When CdMg$_{2}$SSe$_{2}$ in Imm2 is calculated with DFT (r2SCAN), the mean atomic volume is 25.9 Å^3/atom.
When AsISr$_{2}$ in R$\bar{3}$m (under uniaxial strain of +3% in the [1$\bar{1}$00] direction) is calculated with hybrid DFT (HSE06), the calculated smallest valence-to-conduction band gap at the same k-point is 2.297 eV, the energy relative to the unstrained structure is 4.935 meV atom⁻¹ and the tension-positive uniaxial stress is 1.457 GPa.
We ran OFR2 on YScAsTe in R3m and found that its formation energy per atom is -1.52 eV/atom.
We ran r²SCAN+rVV10+SOC on In$_{2}$IrRh in P4/mmm and found that its mean atomic volume is 16.4 Å^3/atom.
We ran DFT (r2SCAN) on silver lanthanum double molybdate in I$\bar{4}$ ((001)-plane biaxial strain: +3%) and found that its energy relative to the unstrained structure is 9.839 meV atom⁻¹ and its mean in-plane stress σ$_{∥}$ (positive = tensile) is 3.527 GPa.
When Pd$_{3}$S$_{5}$Te in Cm is calculated with HSE06+D3(BJ), the electronic DOS in a window of about ±0.4 eV centered on the Fermi energy is 0.189 states/eV per atom.
We ran PBEsol+DMFT on Sc$_{2}$VZn in P4/mmm (remark: not the ground state) and found that its largest persistent d-electron local moment in the paramagnet is 1.684 Bohr magnetons, its max. instantaneous d moment is 2.541 Bohr magnetons and its quasiparticle mass enhancement is 1.982.
We ran EAM (force field) on AgAl$_{4}$Mg in C2/m ((001)-plane biaxial strain: +0.8%) and found that its energy relative to the unstrained structure is 0.560 meV atom⁻¹ and its mean in-plane stress σ$_{∥}$ (positive = tensile) is 0.620 GPa.
We ran DFT (r2SCAN) on MgAg2SnTe4 in I-4 (+2.4% uniaxial strain along [100], other dimensions held) and found that its calculated electronic band gap is 0.60 eV.
When Co$_{2}$Si$_{3}$W in P$\bar{4}$m2 is calculated with hybrid DFT (HSE06), the calculated smallest valence-to-conduction band gap at the same k-point is 0.911 eV, the harmonic mean of the directional hole effective masses is 0.348 mₑ, the Voigt–Reuss–Hill shear modulus is 116.0 GPa, the E$_{VRH}$ is 296.9 GPa, the c$_{11}$ is 409.9 GPa and the c$_{12}$ is 108.2 GPa.
We ran DFT (LDA) on BeMg3S4 in P-43m and found that its mean atomic volume is 19.6 Å^3/atom.
When Br$_{6}$IrLiNa$_{2}$ in P$\bar{3}$m1 is calculated with DFT-PBEsol (remark: without LO-TO splitting), the top zone-centre optical mode is 268 1/cm.
When high-pressure clinoenstatite (MgSiO3) in C2/c (at 8 GPa) is calculated with DFT-PBEsol (remark: without LO-TO splitting), the top zone-centre optical mode is 1086 1/cm. Measurements on MgSiO3 (R-3) at ambient pressure find a highest zone-centre phonon of 802 cm⁻¹ (powder, 293 K, Raman spectroscopy).
When MoTaW$_{2}$ in Imm2 is calculated with hybrid DFT (HSE06), the calculated electronic band gap is 0.00 eV.
When 8H-carborundum (under uniaxial strain of +3% in the [1$\bar{1}$00] direction) is calculated with DFT (LDA), the energy relative to the unstrained structure is 12.59 meV atom⁻¹ and the tension-positive uniaxial stress is 13.81 GPa.
When CdAgRhH6 in F-43m is calculated with PET-OMAD-S (machine-learned potential), the longitudinal sound velocity v$_{l}$ (polycrystalline) is 3.759 km s⁻¹, the shear sound speed (polycrystalline) is 1.524 km s⁻¹ and the elastic-constant Debye temperature T$_{D}$ is 251.7 K.
When AuMgSe$_{4}$Zn$_{2}$ in I$\bar{4}$2m ((001)-plane biaxial strain: +2.4%) is calculated with DFT-PBEsol, the lowest ω$_{opt}$(Γ) (< 0 if imaginary) is 37.83 1/cm.
We ran DFT (r2SCAN) on TaIn in P213 and found that its ρ$_{calc}$ is 12.29 g/cm³, its mean NN distance is 2.812 Å, its a-axis length is 5.427 Å and its average distance from the In site to its 13 nearest neighbors is 3.114 Å.
When AgCaISe in R$\bar{3}$m is calculated with DD-PBE0, the calculated electronic band gap is 2.84 eV.
When Ag$_{4}$CuRh in I422 is calculated with DFT (r2SCAN) (remark: doubtful: the cell is unstable against strain in DFT), the c$_{11}$ is 119.2 GPa, the c$_{12}$ is 133.5 GPa, the c$_{13}$ is 86.66 GPa, the c$_{33}$ is 172.8 GPa and the c$_{44}$ is 12.92 GPa.
We ran DFT (r2SCAN) on Cs$_{2}$F$_{5}$Ga in P4/mmm and found that its calculated smallest valence-to-conduction band gap at the same k-point is 6.641 eV.
We ran DFT-PBEsol on Ba$_{2}$CaSSe$_{3}$Sn in Pm and found that its mean atomic volume is 29.7 Å^3/atom.
We ran DFT (r2SCAN) on Al$_{2}$NP in Pmc2$_{1}$ ((010)-plane biaxial strain: -3%) and found that its calculated electronic band gap is 0.78 eV.
When K$_{3}$Lu$_{3}$S$_{2}$Se$_{4}$ in C2/m is calculated with CAM-B3LYP, the bulk modulus B$_{0}$ is 42 GPa.